{"compound": "hexagonal calcium palladium arsenide (CaPdAs)", "space_group": "P63/mmc, #194", "method": "r²SCAN", "E_form [eV/atom]": -1.05}
{"compound": "tetragonal F8 Ge1 Re1", "space_group": "P4/mbm, #127", "method": "r2SCAN+rVV10", "E_form [eV/atom]": -2.34}
{"compound": "monoclinic manganese aluminum chromium oxide (Mn4Al5Cr3O16)", "space_group": "P2, #3", "system": "substrate: InP(001)", "method": "r2SCAN+U", "misfit strain for the best simple lattice match to InP(001) [%]": 1.1, "smallest commensurate supercell area on InP(001) with strain ≤ 2% [Å²]": 35}
{"compound": "tetragonal potassium ruthenium oxide (KRu4O8)", "space_group": "I4/m, #87", "method": "PBE", "total magnetic moment per atom [μ_B/atom]": 0.00}
{"compound": "cubic Cs-Tl-Bi compound Cs2TlBi", "space_group": "Fm-3m, #225", "method": "r²SCAN", "total magnetic moment per atom [μ_B/atom]": 0.00}
{"compound": "tetragonal rubidium manganese chloride (Rb2MnCl5)", "space_group": "P4/mmm, #123", "method": "r2SCAN+U+rVV10", "V/N [Å3/atom]": 29.5}
{"compound": "monoclinic zirconium copper phosphide (Zr2CuP)", "space_group": "P21/m, #11", "method": "r²SCAN", "V/N [Å3/atom]": 17.1}
{"compound": "MnTcCl6", "space_group": "R3", "method": "r2SCAN+rVV10", "remark": "the magnetic order is undecided", "maximum atomic magnetic moment μ_max [μ_B]": 4.36, "saturation magnetisation μ_0M_s [T]": 0.12, "lowest energy among non-FM spin configurations, referenced to FM [meV per magnetic atom]": -35}
{"compound": "rhombohedral As1 Cu3 S3", "space_group": "R3c, #161", "method": "r²SCAN", "shear modulus of elasticity [GPa]": 21, "Young's modulus E [GPa]": 56}
{"compound": "orthorhombic lithium chromium vanadium sulfide (LiCrVS3)", "space_group": "Fddd, #70", "method": "r²SCAN", "mass per unit volume [g/cc]": 3.61, "energy relative to the most stable decomposition products [meV per atom]": 49, "cohesive energy (E_coh) [eV/atom]": 4.35}
{"compound": "tetragonal silver manganese iron selenide (AgMn2FeSe4)", "space_group": "P-42m, #111", "method": "r²SCAN", "V/N [Å3/atom]": 24.7}
{"compound": "tetragonal sodium thallium tungsten oxide (NaTlW2O8)", "space_group": "I-4, #82", "method": "DD-r2SCANH with spin-orbit coupling", "smallest vertical gap relative to the band gap Eg, both from DD-r2SCANH [eV]": 0.07}
{"compound": "orthorhombic rubidium magnesium oxide (Rb2MgO2)", "space_group": "Ibam, #72", "method": "r2SCAN+rVV10", "mass per unit volume [g/cc]": 4.07, "energy relative to the most stable decomposition products [meV per atom]": 10, "cohesive energy (E_coh) [eV/atom]": 3.72}
{"compound": "Pb2YSbO6", "space_group": "Fm-3m", "method": "r²SCAN", "mass per unit volume [g/cc]": 8.28, "energy relative to the most stable decomposition products [meV per atom]": 66, "cohesive energy (E_coh) [eV/atom]": 4.95}
{"compound": "cubic thallium monoselenide (TlSe)", "space_group": "Fm-3m, #225", "method": "r2SCAN+rVV10", "V/N [Å3/atom]": 26.6, "observed": "TlSe (I4/mcm): volume 28.02 Å³/atom (diffraction)"}
{"compound": "RbGaH2", "space_group": "Pnma", "method": "PBE", "V/N [Å3/atom]": 20.7, "observed": "volume 19.94 Å³/atom (298 K, diffraction)"}